Calculated properties

ordered Ge0.375Si0.625 (space group Amm2, #38), +3% biaxial strain parallel to (001) by GGA-PBEsol => lowest optical phonon at the zone centre (negative if imaginary) 76.64 cm⁻¹
AuCuSnBi (space group P2/m), -1.6% uniaxial strain along [010] by MACE-MPA-0 (machine-learned potential) => volume 23 Å³/atom
Hf4C3N (space group Pm-3m, #221) by PET-OMAD-S (machine-learned potential) => longitudinal speed of sound in a polycrystal 5.966 km/s, transverse speed of sound in a polycrystal 3.610 km/s, elastic Debye temperature 518.8 K
rock salt GaAs by GFN1-xTB (tight binding) => shear modulus (Hill average) 22.80 GPa, Young's modulus (Hill average) 61.53 GPa, energy relative to the zinc blende structure 213.5 meV/atom, Poisson's ratio (Hill average) 0.349, longitudinal speed of sound in a polycrystal 4.015 km/s, transverse speed of sound in a polycrystal 1.933 km/s; vs experiment: GaAs (F-43m): Young's modulus = 119 GPa (single crystal), Poisson's ratio = 0.24, longitudinal speed of sound = 5.24 km/s, transverse speed of sound = 3.35 km/s (300 K); GaAs (phase not stated): shear modulus = 46.6 GPa (isotropic average)
MgCd2S2Se (space group P3m1, #156), -2.4% biaxial strain parallel to (11-20) by DFT-LDA => volume 24 Å³/atom
AuPd4 (space group R-3m) by PET-OMAD-S (machine-learned potential) => lowest optical phonon at the zone centre (negative if imaginary) 46.51 cm⁻¹
Co5Ge2Si3 (space group P4/mmm), at 6 GPa by GGA-PBEsol => change in volume -2.719 %
ordered Hf1.5Zr1.5Al3C5 (space group P3m1, #156), under 5 GPa pressure by GGA-PBE => lattice constant a 3.321 Å, lattice constant c 27.34 Å, density 6.937 g/cm³, mean distance to the nearest neighbour 2.129 Å, shortest distance from Al to its first shell of neighbours 1.917 Å, longest distance from Al to its first shell of neighbours 2.046 Å
gamma-Si3N4 (space group Fd-3m), -0.8% biaxial strain in the (110) plane by HSE06@PBE => theoretical band gap 4.7 eV; vs experiment: unstrained Si3N4 (γ, spinel, Fd-3m): band gap = 5.05 eV (direct)
ordered W0.5Mo0.5SSe (space group Pm, #6), -1.5% (001) biaxial strain, out-of-plane dimension fixed by HSE06@PBE => theoretical band gap 1.2 eV; vs experiment: W0.5Mo0.5SSe (alloy, P63/mmc): optical gap = 1.74 eV (nanostructure, UV-Vis absorbance)
CsCdI2Br (space group C2) by GGA-PBEsol => density 5.121 g/cm³, mean distance to the nearest neighbour 3.054 Å, lattice constant a 8.515 Å, lattice constant b 15.65 Å, lattice constant c 7.057 Å, β of the conventional cell 127.0 °
PbSnBi2 (space group P3m1, #156) by GGA-PBE => density 7.998 g/cm³, mean distance to the nearest neighbour 3.157 Å, lattice constant a 5.055 Å, lattice constant c 6.980 Å, mean distance from the Sn site to its 3 nearest neighbours 3.156 Å